B1 calcium monoselenide
functional: revPBE
volume: 27.2 Å³ per atom

Mo3InTe3 (space group P63/m), -0.5% biaxial strain in the (11-20) plane
functional: PBEsol
volume: 24.4 Å³ per atom

Nb (niobium metal) (space group Im-3m, no. 229)
functional: PBEsol
remark: doubtful
volume: 17.4 Å³ per atom
measured: volume = 17.98 Å³/atom (diffraction)

Cd2Ga2O5 (space group P-3m1, no. 164), at 4 GPa
functional: rev-vdW-DF2
volume: 11.4 Å³ per atom